Calculated properties

[WC] Ge1 Mo1 Si5 W2 (Cm), (010) face, d_slab = 9.2 Å: average DOS within approximately ±0.2 eV of the Fermi level = 0.563 states/eV per atom
[DFT-PBE] Pb3 S1 Se1 Te1 (Imm2) (remark: doubtful): CBM effective mass = 0.15 m₀
[GFN1-xTB (tight binding)] C1 Ge1 Si1 (C2/m): average DOS within approximately ±0.4 eV of the Fermi level = 0.106 states/eV per atom
[DFT-PBEsol] ordered HgTe0.25Se0.75 (P-43m): highest Gamma-point phonon wavenumber of the calculated cell = 162.3 1/cm, excess enthalpy over a mechanical mixture of F-43m HgTe and F-43m HgSe = 8.004 meV/atom
[DFT (LDA)] Ge2 La1 Ti1 (Cmcm), (001) face, d_slab = 8.3 Å: theoretical E_gap = 0.00 eV
[DFT-HSE06] lithium hexafluorostannate (P-31m), (10-10) face, d_slab = 17.5 Å: ionization energy = 10.58 eV
[DFT-PBE] Bi2 Cl1 O4 Y1 (P4/mmm), Sn_Bi, 1 out of 8: theoretical maximum bandgap in the neighbourhood of the Fermi energy = 0.552 eV, theoretical energy of the lowest unoccupied state relative to the highest occupied state = 0.433 eV; vs experiment: undoped Bi2 Cl1 O4 Y1 (P4/mmm): band gap = 2.5 eV (powder, diffuse reflectance)
[rigid-ion Morse (force field)] Ba1 O6 Sn1 Sr1 Ti1 (I-4), (100) face, d_slab = 8.5 Å (remark: doubtful): surface energy per unit area = 1.74 J/m^2